Calculated properties

crystal; symmetry; functional; result; experiment
MoSI; F-43m; HSEsol; "theoretical least direct gap 1.94 eV; theoretical band gap with spin-orbit coupling 1.68 eV; density 6.28 g/cm³; energy above competing phases -6 meV/atom"; -
fluorite-type SrF₂; -; DFT-HSE06; "theoretical least direct gap 9.06 eV; density 4.25 g/cm³; energy above competing phases -933 meV/atom"; density 4.24 g/cm³ (theoretical full density)
MgTaO₃F; Amm2; DFT-HSE06; theoretical least direct gap 4.82 eV; -
MgB2O4; C2; r2SCAN0; "theoretical least direct gap 10.37 eV; density 3.40 g/cm³; energy above competing phases 38 meV/atom"; -
Ca₂SeI₂; P-3m1; DFT-HSE06; theoretical least direct gap 4.52 eV; -
Bi2O2S; Amm2; DFT-HSE06; theoretical least direct gap 2.59 eV; -
BaMgSiO₄; P6₃; DFT-r2SCAN; theoretical least direct gap 4.68 eV; -
AsS₃; P6; DFT-HSE06; theoretical least direct gap 2.47 eV; -
Pb₄MgTiNb₂O₁₂; Pmm2; DFT-HSE06; theoretical least direct gap 3.65 eV; -
CaCdB₂O₅; Pc; r2SCANh; "theoretical least direct gap 4.71 eV; density 4.09 g/cm³"; -
NaCuSe; P4/nmm; DFT-HSE06; "theoretical least direct gap 1.19 eV; density 4.80 g/cm³; energy above competing phases 10 meV/atom"; -
Tl3GaF6; P21/c; DFT-HSE06; theoretical least direct gap 4.91 eV; -
Bi2O3; P4/nmm; HSE06+D3; "theoretical least direct gap 1.51 eV; density 9.68 g/cm³; energy above competing phases 118 meV/atom"; "Bi2O3 (α, P21/c): density 9.2 g/cm³ (directly measured density); Bi2O3 (β, tetragonal, P-421c): band gap 2.58 eV"
BaSrI₃; P3m1; DFT-HSE06; theoretical least direct gap 0.94 eV; -
hexagonal Na₃Sb; P6₃/mmc; DFT-HSE06; theoretical least direct gap 1.04 eV; band gap 1.1 eV (α)
NaLa₂TaO₆; R3; DFT-HSE06; theoretical least direct gap 5.88 eV; -
SrBiS2F; P4/nmm; DFT-HSE06; theoretical least direct gap 1.22 eV; optical gap 1.07 eV (at an unstated temperature, by optical absorption, on a powder)
CsNaS; P4/nmm; DFT-HSE06; theoretical least direct gap 3.60 eV; -
NiFe₂O₄; R3m; r2SCAN+U; theoretical least direct gap 2.09 eV; -
TlInO₂Cl₂; Pmm2; DFT-HSE06; theoretical least direct gap 2.97 eV; -
CsK₂Au₃Bi₂; P6₃/mmc; DFT-HSE06; theoretical least direct gap 1.01 eV; -
KTaF₆; R-3m; r2SCAN0; "theoretical least direct gap 9.82 eV; density 4.49 g/cm³; energy above competing phases 9 meV/atom"; -
YAcCl₆; P-6; DFT-HSE06; theoretical least direct gap 5.86 eV; -
KCuMn₃S₄; Ima2; DFT-PBE; theoretical least direct gap 0.74 eV; -
NiMn2TiO6; R3; r2SCAN+rVV10; theoretical least direct gap 0.68 eV; -
MgBe₂O₃; Cc; DFT-HSE06; theoretical least direct gap 7.17 eV; -
Cs₂Tl₇F₉; P3; DFT-HSE06; theoretical least direct gap 4.30 eV; -
chalcopyrite ZnSiAs₂; I-42d; DFT-HSE06; theoretical least direct gap 1.77 eV; smallest direct gap 2.12 eV (chalcopyrite, 300 K, A transition, pseudodirect material)
Lu₂I₂Br; C2/m; DFT-HSE06; theoretical least direct gap 1.41 eV; -
Rb₆TaNbSe₈; F-43m; DFT-HSE06; "theoretical least direct gap 3.44 eV; density 1.99 g/cm³"; -
Ba₃Y₂O₆; I4/mmm; DFT-HSE06; theoretical least direct gap 3.99 eV; -
Sr₂BN₂(N₃); P4/mmm; DFT-HSE06; theoretical least direct gap 3.40 eV; -